antifluorite lithia was studied in rigid-ion Morse (force field), where its volume equals 8.2 Å³/atom. When it is measured, the volume is 8.22 Å³/atom (diffraction).